Simulation summary

With r²SCAN, we obtain for Gd3GaO6 (space group Cm, No. 8) a magnetic moment of 2.10 Bohr magnetons per atom. With r²SCAN, we obtain for CoNi (space group R-3m, No. 166) a magnetic moment of 1.26 Bohr magnetons per atom. In experiments on CoNi (Fm-3m), the saturation moment per atom is 1.2 μB (extrapolated to 0 K and infinite field, magnetic induction). Calculations on VFeCoSn (space group F-43m, No. 216) with LDA yield a magnetic moment of 0.49 Bohr magnetons per atom. Calculations on MnCdCl2 (space group C2/m, No. 12) with WC yield a magnetic moment of 0.00 Bohr magnetons per atom. With r²SCAN, we obtain for CrCuTe4 (space group P2/m, No. 10) (under biaxial strain of -3% in the (100) plane) a magnetic moment of 0.46 Bohr magnetons per atom. Calculations on H4NiO2Br2 (space group C2/m, No. 12) with GGA-PBEsol yield a magnetic moment of 0.22 Bohr magnetons per atom. Calculations on MgMn2O3 (space group C2/m, No. 12) with r²SCAN yield a magnetic moment of 0.00 Bohr magnetons per atom. Calculations on CrSe2 (space group Cmcm) with LDA yield a magnetic moment of 0.00 Bohr magnetons per atom. With EV93, we obtain for CaLa2CrO6 (space group R-3, No. 148) a magnetic moment of 0.20 Bohr magnetons per atom. Calculations on Y2Mn2CoRuGe4 (space group C222) with GGA-PBEsol yield a magnetic moment of 0.52 Bohr magnetons per atom. With GGA-PBEsol, we obtain for Sr3FeNb2O9 (space group P-3m1, No. 164) a magnetic moment of 0.27 Bohr magnetons per atom. With HSE06, we obtain for VGaCo2 (space group P4/mmm) a magnetic moment of 0.57 Bohr magnetons per atom. Experiment gives VGaCo2 (L2_1, Fm-3m) a saturation moment per atom of 0.487 μB. Calculations on Heusler MnCo2Sn with MN15-L yield a magnetic moment of 1.46 Bohr magnetons per atom. Experimentally, MnCo2Sn (Fm-3m) has a saturation moment per atom of 1.27 μB (saturation magnetisation). With r²SCAN, we obtain for MnRh2Al3 (space group P4/mmm, No. 123) (under biaxial strain of -0.75% in the (001) plane) a magnetic moment of 0.43 Bohr magnetons per atom. With AM05+SOC, we obtain for NiCu (space group Pm-3m, No. 221) a magnetic moment of 0.01 Bohr magnetons per atom. Calculations on CuRuCo4Ni4 (space group P2/m) with HSEsol yield a magnetic moment of 1.16 Bohr magnetons per atom.